DFT (r2SCAN) run on La3Cu2Ge4 (No. 12), uniaxial strain ε = +2.4% along [100] finished: calculated band gap = 0.0 eV
DFT-LDA run on CaAuO2 (Cmmm) finished: calculated band gap = 0.0 eV
r²SCAN0 run on KScS2 (C2), on the lattice of KAlS2 finished: calculated band gap = 4.1 eV
evGW0@r²SCAN run on BaP2O4H4 (No. 68), uniaxial strain ε = -1% along [001] finished: calculated band gap = 8.0 eV
DSH run on BaSrNb4O12 (P2/m), +2.4% biaxial strain in the (100) plane finished: calculated band gap = 4.7 eV; vs measured: unstrained Sr0.5Ba0.5Nb2O6 (tetragonal tungsten bronze, P4bm): band gap 3.26 eV (ceramic, spectroscopic ellipsometry)
HSE06+D3(BJ) run on NbMo3S7Se (P3m1) finished: calculated band gap = 0.0 eV
DFT (r2SCAN) run on V7InN2 (No. 123) finished: calculated band gap = 0.0 eV
hybrid DFT (HSE06) run on Mn2FePb3 (Cmmm) finished: calculated band gap = 0.0 eV